Simulation summary

Formula & Space group & System & measured & Theory & Remark & Result \\
\hline
BaSiN₂ & I4̄2d & +0.8% biaxial strain parallel to (110) & unstrained BaSiN2 (Cmce): volume 15.09 Å³/atom (150 K, diffraction) & HSE & - & volume 14.4 Å³ per atom \\
ZrSn₃O₈ & I4̄2m & - & - & MS-PBEl & doubtful: the cell and its end members may not have kept one structure & energy of mixing from ZrO2 and SnO2 in the P42/nmc structure -5.321 meV/atom \\
SbAs₃O₄F₄ & P1 & - & - & r²SCAN+D3(BJ) & - & static dielectric constant 5.6 \\
CaLa₂GeO & P4/mmm & - & - & r²SCAN+rVV10 & - & volume 23.2 Å³ per atom \\
HfMnCoGe & F4̄3m & - & - & WC & - & volume 13.2 Å³ per atom \\
SrMgAsI & R3̄m & - & - & PET-OMat-S+D3(BJ) (machine-learned potential) & - & volume 31.2 Å³ per atom \\
Ca₃Mg₂Cu₂As₄ & P3̄m1 & - & - & HISS & - & mean electron effective mass 0.40 electron masses \\
AgAlB₄ & Immm & - & - & r²SCAN+D3(BJ) & doubtful: it includes the strain energy of another functional's geometry & formation energy 0.32 eV per atom \\
TaFe₂Rh & I4/mmm & at the lattice parameters of CrFe₂Rh & - & BEEF-vdW & - & density of states within about 0.2 eV of the Fermi level 1.013 states/eV per atom; mean Fermi velocity 2.879 10⁵ m/s; spin polarisation near the Fermi level -44.72 %; largest spin moment on one atom 2.063 μB \\
WNbS₂TeSe & Pm & - & - & HSE & - & density of states within about 0.4 eV of the Fermi level 0.288 states/eV per atom \\
ScNi2Si2 & I4/mmm & - & - & r²SCAN & - & density of states within about 0.2 eV of the Fermi level 0.648 states/eV per atom \\
SnSi2Ge3 & P3m1 & -1% biaxial strain in the (0001) plane & - & PET-OMat-S (machine-learned potential) & - & energy relative to the unstrained cell 2.123 meV/atom; mean in-plane stress, positive in tension -1.394 GPa \\
Y₂SeH₄ & R3̄m & - & - & r²SCAN & - & mean electron effective mass 0.55 electron masses \\
Mg₆GeO₈ & Fm3̄m & at 3 GPa & - & r²SCAN & without LO-TO splitting & highest zone-center phonon frequency 639 cm⁻¹ \\
SrC₂ & C2/m & - & SrC2 (I4/mmm): volume 19.09 Å³/atom (diffraction) & vdW-DF3-opt1 & - & volume 18.7 Å³ per atom \\
InAl₂N₃ & I4̄m2 & -1.5% [110] uniaxial strain & - & r²SCAN & - & energy relative to the unstrained cell 1.361 meV/atom; uniaxial stress, positive in tension -2.300 GPa \\
MgZnO₂ & Pmmn & at 4 GPa & - & HSE06+BSE & - & refractive index at 589 nm with excitons 1.944 \\
PtS₂ & P6₃mc & +1.6% biaxial strain parallel to (0001) & unstrained PtS2 (P-3m1): volume 18.26 Å³/atom (diffraction) & r²SCAN+rVV10 & - & volume 19.5 Å³ per atom \\
La₂Al₂Se₃S & Cm & - & - & BEEF-vdW & - & longitudinal speed of sound in a polycrystal 4.543 km/s; transverse speed of sound in a polycrystal 2.642 km/s; elastic Debye temperature 298.9 K \\
Ca₂InSbO₆ & C2/m & -0.8% biaxial strain parallel to (100) & unstrained Ca2InSbO6 (P21/c): band gap 4.5 eV (powder, diffuse reflectance) & optPBE-vdW & - & calculated smallest direct gap 2.182 eV \\
Mg₃HgSe₄ & R3̄m & - & - & PET-OMAD-S (machine-learned potential) & - & lowest optical phonon at the zone centre (negative if imaginary) -25.48 cm⁻¹ \\
CsSnH2Br & Cm & - & - & PBEsol+D3 & - & hole mass (harmonic mean over directions) 0.624 m_e \\
NaMoGa₂F₆ & Fm3̄m & - & - & GGA-PBEsol & doubtful & hole mass (harmonic mean over directions) 6.554 m_e \\
MnFe2Si & Fm-3m & +1.5% uniaxial strain along [001], other dimensions held & - & r²SCAN+SOC & - & density of states within about 0.2 eV of the Fermi level 0.851 states/eV per atom; largest spin moment on one atom 2.866 μB; largest orbital moment on one atom, in size 0.020 μB \\